Computed values

We ran r2SCAN+D3(BJ) on Si substituting for In (site 1 of 4) in In4Te2SeS (space group R3m) (1 in 16) and found that its cell length a is 4.133 Å, its c-axis lattice parameter is 50.83 Å, its ⟨dNN⟩ (dopant site, 4-fold coordination) is 2.630 Å and its per-atom volume change ΔV/V0 is -1.211 %.
When an aluminum-for-boron substitution (site 1 of 3) in yttrium boride YB4 (space group P4/mbm) (1 of 32 replaced) is calculated with r²SCAN, the cell length a is 7.153 Å, the c-axis lattice parameter is 4.127 Å, the ⟨dNN⟩ (dopant site, 5-fold coordination) is 1.956 Å and the per-atom volume change ΔV/V0 is 4.178 %.
When a germanium-for-tantalum substitution (13-fold site) in tantalum selenide Ta2Se (space group P4/nmm) (dopant: Ge, 25%) is calculated with r2SCAN+D3(BJ), the cell length a is 3.410 Å, the c-axis lattice parameter is 9.709 Å, the ⟨dNN⟩ (dopant site, 13-fold coordination) is 2.961 Å and the per-atom volume change ΔV/V0 is 0.693 %.
When a silver-for-aluminum substitution (site 4 of 4) in kyanite (Al2SiO5) (space group P-1) (1 of 8 replaced) is calculated with HSE, the cell length a is 5.665 Å, the b is 7.206 Å, the c-axis lattice parameter is 7.956 Å, the ⟨dNN⟩ (dopant site, 6-fold coordination) is 2.096 Å and the per-atom volume change ΔV/V0 is 4.074 %.
We ran r²SCAN on Ni substituting for Al in β-Al2TiO5 (space group Cmcm) (12.5% Ni) (remark: doubtful: the run may have ended in a false, metastable or unconverged electronic or spin state) and found that its cell length a is 3.600 Å, its b is 9.398 Å, its c-axis lattice parameter is 9.699 Å, its ⟨dNN⟩ (dopant site, 6-fold coordination) is 1.993 Å and its per-atom volume change ΔV/V0 is 1.051 %.
We ran r²SCAN on the francium sodium phosphide FrNa2P (space group Pmmn) and found that its cell length a is 4.977 Å, its b is 7.056 Å and its c-axis lattice parameter is 7.471 Å.
We ran r²SCAN on Y6Au5Sn intermetallic (space group Cmmm) and found that its cell length a is 5.096 Å, its b is 15.33 Å, its c-axis lattice parameter is 7.280 Å, its density ρ is 9.560 g/cm3, its average nearest-neighbour interatomic distance is 3.097 Å and its shortest interatomic distance is 3.077 Å.
We ran r²SCAN on the magnesium copper vanadium oxide MgCuVO4 (space group Cmcm) and found that its cell length a is 5.700 Å, its b is 8.626 Å and its c-axis lattice parameter is 6.244 Å. Experiment gives it a = 5.693, b = 8.706, c = 6.279 Å (single crystal, single-crystal X-ray diffraction, on the paper's own axes).
We ran GGA-PBEsol on ZrTiMo2C4 (space group C2/m) and found that its cell length a is 10.34 Å, its b is 3.084 Å, its c-axis lattice parameter is 5.417 Å, its density ρ is 7.393 g/cm3, its average nearest-neighbour interatomic distance is 2.143 Å and its lattice angle β of the conventional cell is 99.73 °.
We ran HSE on the lanthanum lutetium niobium oxide LaLuNb2O8 (space group P2) and found that its cell length a is 5.164 Å, its b is 5.571 Å and its c-axis lattice parameter is 5.360 Å.
We ran r²SCAN on the barium platinum arsenide BaPt3As (space group Cmcm) and found that its cell length a is 6.389 Å, its b is 10.76 Å, its c-axis lattice parameter is 5.928 Å, its density ρ is 12.99 g/cm3, its average nearest-neighbour interatomic distance is 2.595 Å and its shortest interatomic distance is 2.419 Å.
When a barium-for-rubidium substitution in RbMg4Bi3 intermetallic (space group P4/mmm) (1 of 4 replaced) is calculated with r²SCAN, the cell length a is 4.791 Å, the c-axis lattice parameter is 11.24 Å, the ⟨dNN⟩ (dopant site, 20-fold coordination) is 4.324 Å and the per-atom volume change ΔV/V0 is -2.030 %.